Calculated properties

| crystal | symmetry | lab value | method | remark | formation energy from the elements [eV per atom] |
|---|---|---|---|---|---|
| BiVS4 | P2/m, monoclinic | - | MACE-MPA-0 (machine-learned potential) | doubtful: it includes the strain energy of another functional's geometry | -0.4 |
| HfZr3Se8 | P-4m2 | - | r2SCAN meta-GGA | doubtful: it includes the strain energy of another functional's geometry | -1.2 |
| BaMnPBi | I4/mmm | - | revPBE | doubtful: it includes the strain energy of another functional's geometry | -0.6 |
| GaSb | Fm-3m | GaSb (F-43m): formation enthalpy = -41.9 kJ/mol | PET-MAD-S 1.6 (machine-learned potential) | - | 0.1 |
| B3PAsSb | P3m1 | - | DFT (PBE) | - | 0.1 |
| AgBiSeCl2 | Cmcm, orthorhombic | - | rev-vdW-DF2 | - | -0.7 |
| Y4MnFe3Si4 | P-4m2 | - | DFT (PBE) | - | -0.6 |
| AuInS2 | P3m1, trigonal | - | DFT (PBEsol) | - | -0.2 |